PET-MAD-S 1.6 (machine-learned potential) predicts that orthorhombic TaW<sub>2</sub>Mo in Pmmm has an average volume per atom of 16.3 Å^3/atom.

DFT (r2SCAN) predicts that tetragonal Sr<sub>2</sub>Mn<sub>2</sub>ZnAs<sub>3</sub> in I4mm (remark: not the ground state) has a Fermi-level density of states of 0.418 states/eV per atom, a near-E<sub>F</sub> spin polarization of -12.77 % and a largest on-site spin moment of 3.300 Bohr magnetons.

PET-OMat-S (machine-learned potential) predicts that orthorhombic MgCd<sub>2</sub>STe<sub>2</sub> in Imm2 ((100) in-plane biaxial strain of +3%) has an average volume per atom of 32.8 Å^3/atom.

DFT-PBEsol predicts that L12-ordered CuPt<sub>3</sub> (shear strain of +1.2% between the [110] and [001] directions) has a N(E) within ~0.2 eV of E<sub>F</sub> of 0.804 states/eV per atom, an E<sub>strain</sub> of 0.804 meV atom⁻¹ and a shearing stress (τ) of 1.491 GPa.

DFT (r2SCAN) predicts that K5AgTe3 in P-62m has an average volume per atom of 43.9 Å^3/atom.

hybrid DFT (HSE06) gives tetragonal In<sub>2</sub>PAs in P-4m2 a theoretical minimum vertical band gap of 0.970 eV.

DFT-PBEsol gives monoclinic HfSi<sub>2</sub>N<sub>4</sub> in P2<sub>1</sub>/m (remark: doubtful) an average electron effective mass of 0.95 m₀.

rigid-ion Morse (force field) gives rhombohedral Mg<sub>3</sub>Zn<sub>4</sub>O<sub>7</sub> in R3m ((11-20) in-plane biaxial strain of -1%) an E<sub>strain</sub> of 1.478 meV atom⁻¹ and a mean in-plane stress (negative in compression) of -1.988 GPa.

DFT-PBE gives wurtzite AlSb in P63mc a G<sub>H</sub> of 28.17 GPa, an isotropic Young's modulus in the Voigt–Reuss–Hill (VRH) scheme of 71.02 GPa, an elastic stiffness coefficient c<sub>11</sub> of 90.88 GPa, an elastic stiffness coefficient c<sub>12</sub> of 33.16 GPa and an elastic stiffness coefficient c<sub>13</sub> of 23.14 GPa. In experiments on AlSb (F-43m), the shear modulus is 32.5 GPa (isotropic average). In experiments on AlSb (zincblende, F-43m), the Young's modulus is 79.4 GPa (isotropic polycrystal average).

PBE+D3(BJ) gives ZrMo2O8 in P-3m1 (-1.5% biaxial strain in the (0001) plane) a strain perpendicular to the (0001) plane of 4.266 %.

DFT-PBEsol gives c-zirconium(IV) nitride in I-43d a density of 7.263 g cm⁻³, an average nearest-neighbor distance of 2.234 Å, a lattice parameter a of 6.705 Å and a mean distance between the zirconium site and the 8 closest atoms of 2.324 Å. Experimentally, it has a density of 7.15 g/cm³ (cubic (c-Zr3N4)) and a = 6.74 Å (cubic (c-Zr3N4)).

PBEsol+D3(BJ) predicts that cubic perovskite lanthanum aluminate ((001) in-plane biaxial strain of +1.6%) has an average electron effective mass of 0.50 m₀.

SCAN gives orthorhombic WNbO<sub>4</sub> in Cmmm a theoretical E<sub>g</sub> of 0.00 eV.

DFT-PBE gives tetragonal NbNiAl<sub>2</sub> in I-4m2 ((001) in-plane biaxial strain of +1.5%) (remark: without LO-TO splitting) an ω<sub>max</sub>(Γ) of 355 cm-1.

EAM (force field) gives tetragonal MoFeCo<sub>3</sub>Cu<sub>3</sub> in P-4m2 (remark: without LO-TO splitting) an ω<sub>max</sub>(Γ) of 288 cm-1.

DFT-PBE predicts that orthorhombic Ba<sub>3</sub>Mg<sub>2</sub>Zr<sub>3</sub>Sb<sub>10</sub> in Amm2 has a lattice parameter a of 6.539 Å, a b of 16.63 Å, a unit-cell parameter c of 9.424 Å, a density of 6.327 g cm⁻³ and an average nearest-neighbor distance of 3.012 Å.

PBE+U predicts that tetragonal LiMnCrF<sub>6</sub> in P4<sub>2</sub>nm has a theoretical k-mesh bandgap (can be wider than the actual bandgap, values under 0.1 eV given as 0) of 3.04 eV.

DFT (r2SCAN) predicts that monoclinic HfTi<sub>3</sub>O<sub>8</sub> in C2/m (uniaxial [001] strain of +1.5%) has a m<sub>h</sub>* (harmonic average over directions) of 2.785 m₀, an E<sub>strain</sub> of 1.205 meV atom⁻¹ and an applied uniaxial stress (σ > 0 for tension) of 2.390 GPa.

DFT-PBE gives rhombohedral Co<sub>4</sub>SnP<sub>10</sub> in R3m a largest on-site spin moment of 0.000 Bohr magnetons.

PBE+D3(BJ) gives VPtSSe3 in P3m1 (-4.5% biaxial strain in the (0001) plane, other dimensions held) a N(E) within ~0.2 eV of E<sub>F</sub> of 0.431 states/eV per atom, a near-E<sub>F</sub> spin polarization of 44.55 %, a largest on-site spin moment of 1.142 Bohr magnetons, an E<sub>strain</sub> of 47.72 meV atom⁻¹ and a mean in-plane stress (negative in compression) of -9.114 GPa.

SevenNet-l3i5+D3(BJ) (machine-learned potential) gives rhombohedral Na<sub>3</sub>AsSe<sub>3</sub> in R3c a bulk elastic modulus of 25 GPa.

DFT-PBEsol predicts that rhombohedral IGZO (InGaZnO<sub>4</sub>) in R3m (remark: doubtful) has an ε<sub>s</sub> of 11.3.

DFT-PBEsol gives zinc-blende InP in F-43m (remark: without LO-TO splitting) an ω<sub>max</sub>(Γ) of 299 cm-1. In experiments on it, the highest zone-centre phonon is 302 cm⁻¹ (zinc blende, confocal micro-Raman).

PET-OMat-S+D3(BJ) (machine-learned potential) predicts that trigonal Sn<sub>2</sub>SSe<sub>3</sub> in P3m1 ((0001) in-plane biaxial strain of -2.25%) has an average volume per atom of 24.3 Å^3/atom.

EAM (force field) predicts that tetragonal TiAlCu<sub>2</sub> in P4mm (remark: doubtful: it relaxed to a cell whose proportions differ from the given one's by over 8%) has a bulk elastic modulus of 86 GPa.

DFT-PBEsol predicts that tetragonal ScAlN<sub>2</sub> in I4<sub>1</sub>/amd ((001) in-plane biaxial strain of +1.6%) has an average volume per atom of 10.1 Å^3/atom.

DFT-PBE gives hexagonal cadmium telluride a lattice parameter a of 4.682 Å, a unit-cell parameter c of 7.677 Å, a density of 5.469 g cm⁻³ and an average nearest-neighbor distance of 2.870 Å. Experimentally, it has a = 4.57, c = 7.47 Å (hexagonal) and a density of 5.9 g/cm³ (wurtzite, 300 K).

MACE-MPA-0 (machine-learned potential) gives cubic SnSe<sub>2</sub>O<sub>6</sub> in Pa-3 a formation enthalpy of -1.22 eV per atom.

rSCAN predicts that orthorhombic BaPbHfZrO<sub>6</sub> in Pmmm (uniaxial [010] strain of -2%) has an average electron effective mass of 0.61 m₀.

r2SCAN+rVV10 predicts that tetragonal CuSn<sub>3</sub>O<sub>4</sub> in P4mm (+1.6% (001) biaxial strain, out-of-plane dimension fixed) has a N(E) within ~0.2 eV of E<sub>F</sub> of 0.210 states/eV per atom.

PET-OMat-S (machine-learned potential) predicts that TaNbMo2P4 in Imm2 (+1.6% biaxial strain in the (100) plane) has an average volume per atom of 15.5 Å^3/atom.

DFT-PBEsol gives orthorhombic Ni<sub>2</sub>AlAs in Pmc2<sub>1</sub> ((100) in-plane biaxial strain of +3%) a maximum first-shell bond length around aluminum of 2.522 Å and a strain perpendicular to the (100) plane of -3.549 %.